KNiHfF7 in Cmcm, no. 63 by PBE+U => magnetic moment 0.20 μB per atom
Zn4WO7 in F-43m, no. 216, +1% equibiaxial strain in (111) by HSE06@PBE => calculated smallest direct gap 4.707 eV
t-ZrO2, +1.2% equibiaxial strain in (001) by HSE06@PBE => calculated band gap 5.83 eV; vs experiment: unstrained ZrO2 (tetragonal, P42/nmc): band gap = 5.8 eV
WMoSeTe2S in P3m1, no. 156, +0.5% equibiaxial strain in (0001) by r²SCAN (remark: doubtful: it includes the strain energy of another functional's geometry) => energy relative to the unstrained cell -1.024 meV/atom
MgPb2SSe2 in P-3m1, no. 164 by LDA => volume 24.0 Å³ per atom
rock-salt SrSe in Fm-3m by revPBE => hole mass (harmonic mean over directions) 0.432 m_e
wurtzite SiGe in P63mc by HSE06 => calculated band gap 1.01 eV; vs experiment: Si0.5Ge0.5 (alloy, amorphous): optical gap = 1.43 eV (film, hydrogenated a-Si,Ge:H, about 50 at.% Ge, magnetron sputtered, Tauc plot)
HAlO2 in Pa-3, no. 205, under uniaxial strain of +2.4% in the [001] direction, other dimensions fixed by LDA => electron effective mass 0.37 electron masses
Ba2CuTe3 in P-6 by GGA-PBEsol => formation energy -0.76 eV per atom
Pt4PdNi3Si8 in Pm, no. 6, under biaxial strain of -2.4% in the (001) plane, other dimensions fixed by GGA-PBE => density of states within about 0.4 eV of the Fermi level 0.250 states/eV per atom
hexagonal La2O3 in P-3m1, -1% uniaxial strain along [1-100] by GGA-PBE => energy relative to the unstrained cell 0.379 meV/atom, uniaxial stress, positive in tension -0.736 GPa
Zn2MnSi in Fm-3m, at 12 GPa by r²SCAN => magnetic moment 0.94 μB per atom
GeCrTe3 in R-3, no. 148, -2% equibiaxial strain in (0001) by PBE+D3(BJ) => lattice constant a 6.684 Å, lattice constant c 20.15 Å, density 6.486 g/cm³, mean distance to the nearest neighbour 2.575 Å, shortest distance from Te to its first shell of neighbours 2.583 Å, longest distance from Te to its first shell of neighbours 2.727 Å; vs experiment: unstrained GeCrTe3 (trigonal, R-3): a = 6.83, c = 20.569 Å, density = 6.091 g/cm³ (293 K, calculated from X-ray cell)
KScTi2O6 in I-42m, no. 121, at p = 3 GPa by GGA-PBEsol => hole mass (harmonic mean over directions) 1.051 m_e
CsK2 in P63/mmc, -2% biaxial strain in the (0001) plane by LDA => strain normal to the (0001) plane 1.405 %
γ-SnF2 in P41212, +1% biaxial strain in the (001) plane by GGA-PBEsol => lowest optical phonon at the zone centre (negative if imaginary) 41.94 cm⁻¹, mean electronic relative permittivity 3.629, long-wavelength refractive index (mean over directions) 1.905, birefringence (extraordinary less ordinary index) 0.005
GeTe, 2D sheet, isotropic in-plane strain of +1% by rSCAN => electron affinity 3.46 eV
simple cubic Si by LDA => elastic constant C44 14.95 GPa, Poisson's ratio (Hill average) 0.373; vs experiment: Si (Fd-3m): Poisson's ratio = 0.23 (polycrystal)
Cd2Hg3Se2Te3 in Imm2, no. 44, +3% equibiaxial strain in (001) by GGA-PBEsol => lattice constant a 4.644 Å, lattice constant b 4.644 Å, lattice constant c 30.14 Å, density 6.984 g/cm³, mean distance to the nearest neighbour 2.744 Å, shortest distance from Se to its first shell of neighbours 2.686 Å
CoNi3Si8 in R-3m by GGA-PBE => volume 13.2 Å³ per atom
TiVO4 in I41md, no. 109, +0.75% equibiaxial strain in (001) by GGA-PBEsol => lattice constant a 6.492 Å, lattice constant c 5.770 Å, density 4.447 g/cm³, mean distance to the nearest neighbour 1.856 Å, shortest distance from O to its first shell of neighbours 1.843 Å, longest distance from O to its first shell of neighbours 2.054 Å
Ga2OTeI2 in Pmm2, no. 25 by LDA+U => density of states within about 0.2 eV of the Fermi level 0.153 states/eV per atom
TaSn2S3Se3 in P3m1, no. 156, at p = 1.5 GPa by optB88-vdW => volume 23.0 Å³ per atom
TaVNbCN2 in Amm2, -3% biaxial strain in the (010) plane by PET-OMat-S (machine-learned potential) => energy relative to the unstrained cell 33.67 meV/atom, mean in-plane stress, positive in tension -16.78 GPa
PdNi6Cu2Sn3 in P-3m1, -1.5% biaxial strain in the (0001) plane by GGA-PBEsol => volume 12.8 Å³ per atom
NbMo2 in P-3m1, +2.4% biaxial strain in the (0001) plane by r²SCAN => lowest optical phonon at the zone centre (negative if imaginary) 185.1 cm⁻¹
WMo3SeTe7 in Pm, no. 6, +1% [100] uniaxial strain by r²SCAN+rVV10 => density of states within about 0.4 eV of the Fermi level 0.314 states/eV per atom
InS, 2D sheet by rSCAN => calculated smallest direct gap 2.604 eV
hcp Sc, +1.5% equibiaxial strain in (10-10) by GGA-PBEsol => volume 24.1 Å³ per atom; vs experiment: unstrained Sc (P63/mmc): volume = 24.97 Å³/atom (diffraction)
CsLiPb2Cl6 in P4/mmm, no. 123, at p = 4.5 GPa by GGA-PBE => electron effective mass 0.42 electron masses
rutile VO2 in P42/mnm, no. 136, spins antiparallel between neighbouring (110) planes by GGA-PBE => volume 9.9 Å³ per atom; vs experiment: VO2 (P42/mnm): volume = 9.77 Å³/atom (diffraction)
Sn3MoSe6Te2 in Pm by rev-vdW-DF2 => mean distance from the Sn site to its 6 nearest neighbours 2.851 Å